First-principles data

- Ti2WRh in P4/mmm: PET-OMat-S (machine-learned potential) arithmetic mean of the Voigt and Reuss shear moduli 71.90 GPa, polycrystalline Young's modulus (Hill) 191.6 GPa, elastic modulus C11 270.9 GPa, elastic modulus C12 169.6 GPa, elastic modulus C13 130.8 GPa, elastic modulus C33 309.0 GPa
- SiO2 in P6322, +1.6% uniaxial strain along [0001]: HSE06 a-axis length 5.047 Å, c-axis lattice parameter 8.692 Å, mass per unit volume 2.082 g/cc, avg. NN distance rNN 1.611 Å, shortest bond length from O to its first coordination sphere 1.611 Å, maximum first-shell O–neighbour separation r_max 1.613 Å; vs measured: unstrained SiO2 (phase not stated): density 2.65 g/cm³ (crystalline); unstrained SiO2 (β-tridymite (intermediate), P6322): a = 5.01 Å
- In2PtAg in P4/mmm: HSE06 (remark: without LO-TO splitting) highest-frequency Γ mode without LO–TO splitting 165 1/cm
- yttrium dialuminide (YAl2) in P6/mmm: MS-B86bl calculated E_gap 0.00 eV; vs measured: YAl2 (Fd-3m): band gap 0 eV (a metal, no gap)
- CdRu2Al3 in P4/mmm: LDA heat of formation -0.45 eV atom⁻¹
- rock-salt lead monosulfide: HSE06 calculated E_gap 0.71 eV; vs measured: band gap 0.42 eV (NaCl type)
- CsHgF in P4/nmm: r2SCAN direction-averaged hole mass mh (harmonic mean) 1.292 m₀
- In2GaAlP4 in P3m1, at 8 GPa: r2SCAN calculated E_gap 1.36 eV; vs measured: Al0.25Ga0.25In0.5P (alloy, F-43m) at ambient pressure: band gap 2.25 eV (disordered alloy, at direct-indirect crossover composition)
- GaAlN2 in Cm, +2.25% uniaxial strain along [100], other dimensions held: r2SCAN+D4 calculated E_gap 3.28 eV
- BeZn2Se3 in Imm2: r2SCAN mass per unit volume 5.024 g/cc, avg. NN distance rNN 2.310 Å, a-axis length 3.876 Å, b-axis lattice constant 11.64 Å, c-axis lattice parameter 5.520 Å, ⟨dNN⟩ (Se site, 4-fold coordination) 2.383 Å
- VMo in Pm-3m, 1 + 1 superlattice: LDA heat of formation -0.13 eV atom⁻¹
- Ni3V2O8 in Cmce: N12 mean atomic volume 10.3 Å³ per atom; vs measured: volume 10.70 Å³/atom (diffraction)
- calcium metaniobate (CaNb2O6) in C2/m, -0.5% biaxial strain in the (001) plane: HSEsol calculated direct gap Eg,dir 5.343 eV, E_strain 0.492 meV per atom, average of the two in-plane principal stresses (tension taken as positive) -1.186 GPa
- CuSe in Pmmn, on the lattice of CuTe: LDA (remark: doubtful) average electron speed at the Fermi level 4.142 10⁵ m/s
- B3AsPSb in Cm: OFR2 mean atomic volume 14.3 Å³ per atom
- Zr3Co4Zn in R-3m: r2SCAN (remark: without LO-TO splitting) highest-frequency Γ mode without LO–TO splitting 231 1/cm
- BaPt4Au in P-6m2: r2SCAN+D3(BJ)-ATM mean atomic volume 19.7 Å³ per atom
- TaVPd2Al2 in P-4m2: PBEsol heat of formation -0.20 eV atom⁻¹
- PtSSe in C2/m, +2.4% biaxial strain in the (100) plane: rev-vdW-DF2 (remark: without LO-TO splitting) highest-frequency Γ mode without LO–TO splitting 317 1/cm
- Na3Ag3Sb2 in R-3m, +2% uniaxial strain along [0001], other dimensions held: PBEsol (remark: without LO-TO splitting) highest-frequency Γ mode without LO–TO splitting 220 1/cm
- Sr2Ni2Ru2Si3Ge in C2: r2SCAN min. optical phonon freq. at Γ (imag. as negative) 116.8 1/cm
- Ti5Te in Cmmm: SG4 mean atomic volume 17.1 Å³ per atom
- HfZr3Pd2 in P4mm: LDA mean atomic volume 18.8 Å³ per atom
- Co2Al2Si in P-3m1, +2% uniaxial strain along [0001]: PBEsol near-Fermi-level density of states (DOS, window half-width ≈ 0.2 eV) 0.607 states/eV per atom, E_strain 3.924 meV per atom, stress along the uniaxial loading direction (positive for tension) 4.951 GPa
- TlAsF4 in C2: PBEsol mean atomic volume 18.9 Å³ per atom
- YRhAuCu in Pmmm: optB88-vdW near-Fermi-level density of states (DOS, window half-width ≈ 0.2 eV) 0.141 states/eV per atom
- SrLi2 in P6/mmm: PBEsol (remark: without LO-TO splitting) highest-frequency Γ mode without LO–TO splitting 289 1/cm
- CeZn2GaAl in Imm2: PET-OMat-S (machine-learned potential) (remark: without LO-TO splitting) highest-frequency Γ mode without LO–TO splitting 270 1/cm
- Ag3AuInSn in P3m1: PBEsol c-axis resistivity–mean free path product 12.45 10⁻¹⁶ Ω m²
- MgZn4Te5 in I-4: HSE06 calculated E_gap 2.42 eV
- In2Ga6Se7S in P3m1, +1% biaxial strain in the (0001) plane, other dimensions held: HSE06+D3(BJ) min. optical phonon freq. at Γ (imag. as negative) 13.45 1/cm
- HfTiOS in P-3m1: HISS near-Fermi-level density of states (DOS, window half-width ≈ 0.2 eV) 0.458 states/eV per atom